{"compound": "Cd4STe2Se", "space_group": "Pmm2", "method": "HSE06", "theoretical VBM–CBM gap [eV]": 1.0}
{"compound": "Mn6IrNi", "space_group": "P-6m2", "system": "on the lattice of Mn6IrPt", "method": "PW91", "theoretical VBM–CBM gap [eV]": 0.0}
{"compound": "ZrAl2Sn", "space_group": "Pmm2", "system": "+2% uniaxial strain along [100], other dimensions held", "method": "PBE", "theoretical VBM–CBM gap [eV]": 0.0}
{"compound": "Ge6Si5C", "space_group": "P3m1", "method": "LDA", "theoretical VBM–CBM gap [eV]": 0.0}
{"compound": "Sn4S7Te", "space_group": "R3m", "method": "LDA", "remark": "doubtful: the gap is so narrow that the bands may be crossed or inverted", "theoretical VBM–CBM gap [eV]": 0.1}
{"compound": "GaAl3O6", "space_group": "R3", "system": "+1.5% biaxial strain in the (0001) plane", "method": "GW (G₀W₀@PBE)", "theoretical VBM–CBM gap [eV]": 7.3, "experiment": "GaAl3O6 (alloy, R-3c): band gap 7.88 eV (film, XPS energy-loss onset)"}
{"compound": "CuAu-ordered InGaSb2", "system": "+1.8% shear deformation between [110] and [001]", "method": "AM05", "theoretical VBM–CBM gap [eV]": 0.0, "experiment": "unstrained Ga0.5In0.5Sb (alloy, F-43m): band gap 0.34 eV"}
{"compound": "Ge3Si", "space_group": "P3m1", "system": "+2.4% [1-100] uniaxial strain", "method": "PBE", "theoretical VBM–CBM gap [eV]": 0.0}